First-principles data

hafnium titanium sulfide (Hf2TiS6) [No. 12], 2D sheet, number of layers: 1 by PBE+D3(BJ) => computed minimum direct band gap 0.566 eV
alpha-quartz SiO2 [P3121], (0001) surface, 5.4 Å film by HSE06@PBE => computed minimum direct band gap 5.543 eV [observed: bulk SiO2 (P42/mnm): optical gap = 8.75 eV (single crystal, 290 K, optical absorption threshold)]
cadmium zinc telluride (CdZnTe2) [No. 160], (11-20)-oriented surface, slab thickness = 4.4 Å by RPBE => computed minimum direct band gap 2.483 eV
Ge4SSe3 [No. 26] by HSE06@PBE => computed minimum direct band gap 1.299 eV
AlIn4P2As3 [No. 119] by r2SCAN+D3(BJ) => computed minimum direct band gap 0.925 eV
(001)-oriented orthorhombic TaNaO3 surface [No. 62], slab thickness = 5.5 Å by HSE06 => computed minimum direct band gap 5.058 eV [observed: bulk TaNaO3 (orthorhombic, Pnma): band gap = 4.1 eV (direct)]
Ge4SSeTe2 [No. 11], 2D sheet, 2L by rev-vdW-DF2 => computed minimum direct band gap 0.693 eV
galena (PbS) [Fm-3m], (001) surface, 8.9 Å film by HSE06 => computed minimum direct band gap 1.428 eV [observed: bulk PbS (rocksalt, Fm-3m): smallest direct gap = 0.41 eV (300 K)]